Simulation summary

Experimentally, InN (P63mc) has a band gap of 0.7 eV (300 K, direct). With HSE06 hybrid DFT, we obtain for wurtzite indium nitride a calculated minimum direct band gap of 0.719 eV.

As measured, SrHfO3 (monoclinic) has a formation enthalpy of -1827 kJ/mol. Calculations on tetragonal perovskite strontium hafnate with DFT-LDA yield an enthalpy of formation of -3.72 eV/atom.

Calculations on trigonal Li₂CuBr₃ [P3̄m1] with GW (G0W0@PBE) yield a calculated Eg of 3.53 eV.

With DFT (PBE), we obtain for monoclinic Al₄N₃P [Pm] (+1.5% equibiaxial strain in (001)) a distance from N to its farthest first-shell neighbor of 2.024 Å and a lattice strain perpendicular to the (001) planes of -0.988 %.

With r2SCAN meta-GGA, we obtain for rhombohedral TaTiC₂ [R3̄m] (uniaxial strain ε = +2.4% along [11̄00]) a near-Fermi-level density of states (DOS, window half-width ≈ 0.2 eV) of 0.284 states/eV per atom and a ⟨vF⟩ of 6.922 10⁵ m/s.

With PET-OMAD-S (machine-learned potential), we obtain for a 2D slab of WSSe (+2.4% in-plane biaxial strain) a lowest zone-center optical phonon frequency (negative if imaginary) of 193.7 cm⁻¹.

With WC, we obtain for MoTiCr2N4 [P2/m] a near-Fermi-level density of states (DOS, window half-width ≈ 0.2 eV) of 0.494 states/eV per atom, a DOS spin polarization near EF of 24.98 % and a highest spin moment of any atom of 2.373 μ_B.

Calculations on monoclinic MgSc₂GeO₆ [P2₁/c] with r2SCAN meta-GGA (remark: without LO-TO splitting) yield a highest Γ-point phonon frequency of 713 cm⁻¹.

With MACE-MPA-0 (machine-learned potential), we obtain for Co3LaB [Pm-3m] (remark: without LO-TO splitting) a highest Γ-point phonon frequency of 550 cm⁻¹.

In experiments on unstrained ZrCl4 (P2/c), the volume is 27.82 Å³/atom (diffraction). With PBE+D3(BJ), we obtain for monoclinic ZrCl₄ (zirconium tetrachloride) [P2/c] (uniaxial strain ε = -1.2% along [100]) a volume per atom of 27.4 A^3/atom.

With DFT (PBEsol), we obtain for monoclinic ordered Al₁.₅Ga₀.₅O₃ [Cm] a lowest zone-center optical phonon frequency (negative if imaginary) of 155.3 cm⁻¹.

Calculations on hexagonal Fe₂PBi [P6̄m2] with DFT (PBE) (remark: doubtful) yield a volume per atom of 15.8 A^3/atom.

With r²SCAN+rVV10, we obtain for InAuB2C2 [P-3m1] (on the lattice of LiAuB2C2) a calculated Eg of 0.00 eV.

Experiment gives CoFe (Pm-3m) a saturation moment per atom of 2.5 μB (0 K). With r2SCAN meta-GGA, we obtain for rhombohedral CoFe [R3̄m] a magnetic moment of 2.25 μ_B/atom.

With DFT (PBEsol), we obtain for trigonal Rb₄GaTaF₁₂ [P3̄m1] an ε∞ (isotropic average) of 2.131.

With MACE-MPA-0 (machine-learned potential), we obtain for Fe2SSe [P-6m2] a volume per atom of 14.1 A^3/atom.

With HSE06 hybrid DFT, we obtain for tetragonal NaBiHf₂O₆ [P4mm] a calculated minimum direct band gap of 4.196 eV.

Calculations on tetragonal Sr₃HfTi₂O₉ [P4/mmm] with MACE-MPA-0+D3(BJ) (machine-learned potential) (remark: without LO-TO splitting) yield a highest Γ-point phonon frequency of 825 cm⁻¹.

With r²SCAN+SOC, we obtain for ZrTi3Si4 [Pm] (+2.4% biaxial strain in the (100) plane) a near-Fermi-level density of states (DOS, window half-width ≈ 0.2 eV) of 0.287 states/eV per atom.

With PET-MAD-S 1.6 (machine-learned potential), we obtain for trigonal ordered In₀.₅Ga₀.₂₅Al₀.₂₅Sb [P3m1] (-1.2% equibiaxial strain in (0001)) a volume per atom of 31.5 A^3/atom.

With PBE0@PBE, we obtain for As3N5 [Imm2] (+2.4% biaxial strain in the (100) plane, other dimensions held) a calculated Eg of 2.98 eV.

With DFT (PBEsol), we obtain for orthorhombic CdAgCu [Imma] (+2% equibiaxial strain in (010)) a distance from Cd to its farthest first-shell neighbor of 3.211 Å and a lattice strain perpendicular to the (010) planes of -2.519 %.

Calculations on trigonal TiSn₂S₄Se₂ [P3̄m1] with PBE+D3(BJ) yield an enthalpy of formation of -0.73 eV/atom.

With r2SCAN meta-GGA, we obtain for CdCuCoF6 [P-31c] a magnetic moment of 0.45 μ_B/atom.